First-principles data

In the lab, bulk ZnTe (F-43m) shows a band gap of 2.26 eV. zinc telluride(110) surface (slab thickness = 6.4 Å) was studied in GLLB-SC, where its computed min. direct gap equals 2.978 eV.
Pb substituting for Ga (site 4 of 8) in Ga8As7Sb (space group Cm) (1 in 24) was studied in DFT-PBEsol, where its substitution energy equals 1.44 eV.
Within DFT-r2SCAN, the V(Ga)× defect (5-fold site) in LaCuGa3 (space group I4mm) (25 atoms per supercell) is found to have an average outward relaxation of the first-neighbor shell around the defect of -0.109 Å and a largest displacement magnitude among host-lattice atoms of 0.157 Å.
A neutral O interstitial in CaAu5 (space group F-43m) (24-atom cell) was studied in DFT-PBEsol, where its N(E) within ~0.4 eV of EF equals 0.270 states/eV per atom.
Within DFT-PBEsol, zinc aluminum selenide (space group I-4) is found to have a conduction-band effective mass of 0.19 m_e.
Within DFT-PBE, WPt (space group P4/mmm) is found to have a cell length a of 2.739 Å, a unit-cell parameter c of 4.149 Å, a theoretical density of 20.22 g/cc, a mean nearest-neighbor separation of 2.739 Å and a minimum nearest-neighbour distance of 2.739 Å.
Within DFT-PBE, a neutral W-on-Zr antisite in ZrW2 (space group I41/amd) (under -2.4% of biaxial strain in the (001) plane, 24-atom cell, W-rich) is found to have a formation enthalpy of 1.14 eV.
Cd2HgZn3Se3Te3 (space group P31m) was studied in DFT-PBEsol, where its E_f equals -0.38 eV/atom.